tetragonal AlNi7 (#139)
functional: r²SCAN
energy of formation: -0.20 eV/atom

trigonal AgIn3La2 (#156)
functional: r²SCAN
energy of formation: -0.63 eV/atom

Y6PSe3S2 (C2/m)
functional: GGA-PBEsol
energy of formation: -1.98 eV/atom

orthorhombic RuSn4 (#68)
functional: GGA-PBEsol
energy of formation: -0.12 eV/atom

tetragonal AlBiNi2Ti2 (#122)
functional: HSE
remark: doubtful: it includes the strain energy of another functional's geometry
energy of formation: -0.48 eV/atom

LaFeSi2 (Cmcm)
functional: MACE-MPA-0 (machine-learned potential)
energy of formation: -0.66 eV/atom

orthorhombic Fe2Pd6V (#69)
functional: r²SCAN
remark: doubtful
energy of formation: -0.24 eV/atom

wurtzite CdO (P63mc)
functional: GGA-PBEsol
energy of formation: -1.02 eV/atom
experiment: CdO (cubic, Fm-3m): formation enthalpy = -258.4 kJ/mol (298 K)

monoclinic Ca2O6SiSn (#12)
functional: r²SCAN
energy of formation: -2.68 eV/atom

trigonal C2Nb2TaV (#156)
functional: MACE-MPA-0 (machine-learned potential)
energy of formation: -0.53 eV/atom

Sc4RuZn (P4/mmm)
functional: OFR2
remark: doubtful: it includes the strain energy of another functional's geometry
energy of formation: -0.33 eV/atom

monoclinic Au3Mg8Rh (#12)
functional: GGA-PBEsol
energy of formation: -0.41 eV/atom

monoclinic SiSe2 (silicon diselenide) (#14)
functional: vdW-DF3-opt2
energy of formation: -0.43 eV/atom
experiment: SiSe2 (Ibam): formation enthalpy = -180 kJ/mol (298 K, thermochemical tables)

trigonal Ag3AuInNi6Sn (#156)
functional: rev-vdW-DF2
remark: doubtful: it includes the strain energy of another functional's geometry
energy of formation: 0.06 eV/atom

orthorhombic Ca2CdPt2 (#71)
functional: r2SCAN+SOC
remark: doubtful: it includes the strain energy of another functional's geometry
energy of formation: -0.86 eV/atom

orthorhombic SiO2 (silicon dioxide) (#19)
functional: GGA-PBEsol
energy of formation: -2.85 eV/atom
experiment: SiO2 (phase not stated): formation enthalpy = -910.7 kJ/mol, or -3.146 eV/atom (298 K)